Q: What does HSEsol give for tetragonal barium metatitanate in #99 (+2.4% uniaxial strain parallel to [110])?
A: The computed band gap is 3.14 eV.
In experiments on unstrained BaTiO3 (P4mm), the band gap is 3.2 eV.

Task: estimate the PBE result for a two-dimensional structure of Mn1 P1 Te3 (isotropic in-plane strain of +3%).
Answer: computed band gap 0.00 eV

Task: estimate the HSE06 result for ordered Sn0.5Si0.5Se2 in #5.
Answer: computed band gap 1.88 eV

Q: What does r2SCAN give for Sr2SnZrO6 in P4/mmm?
A: The computed band gap is 3.42 eV.

Q: What does HSE06 give for Hf1 O8 Ti2 Zr1 in #21?
A: The computed band gap is 3.69 eV.

Task: estimate the PBE0 result for ordered Ga0.5Al0.5N in #156.
Answer: computed band gap 4.92 eV

Q: What does RPBE give for Fe1 Pd1 in #123 (cell parameters taken from NiFe)?
A: The computed band gap is 0.00 eV.

Task: estimate the PBE result for InAlAsBi in P3m1.
Answer: computed band gap 0.00 eV

Q: What does PBE+D2 give for trigonal elemental selenium?
A: The computed band gap is 0.72 eV.
In the lab, it shows a band gap of 1.79 eV (hexagonal (grey, metallic), 300 K).

Task: estimate the r2SCAN0 result for ordered Zr0.5Ti0.5O2 in #216.
Answer: computed band gap 6.79 eV
Experiment gives Zr0.5Ti0.5O2 (alloy, Pbcn) a band gap of 3.65 eV (diffuse reflectance at room temperature).

Q: What does r2SCAN+rVV10 give for anhydrous beryllium sulfate in #216?
A: The computed band gap is 6.57 eV.

Q: What does HSE06@PBE give for wurtzite gallium mononitride in #186 (-1% uniaxial strain parallel to [11-20])?
A: The computed band gap is 2.91 eV.
Measurements on unstrained GaN (hexagonal, P63mc) find a band gap of 3.5 eV (0 K).

Task: estimate the HSEsol result for Br6 Na1 Pb2 Rb1 in #123.
Answer: computed band gap 1.73 eV

Task: estimate the PBEsol result for CdS in P63mc.
Answer: computed band gap 1.05 eV
Experiment gives CdS (phase not stated) a band gap of 2.47 eV (hexagonal, 6mm symmetry).

Task: estimate the PBEsol result for AuGaAl2Sb4 in Cm.
Answer: computed band gap 0.00 eV

Task: estimate the HSE06@PBE result for SnO in Cmce (started as Cmc21).
Answer: computed band gap 2.15 eV
When SnO (P4/nmm) is measured, the band gap is 0.7 eV (indirect, approximate).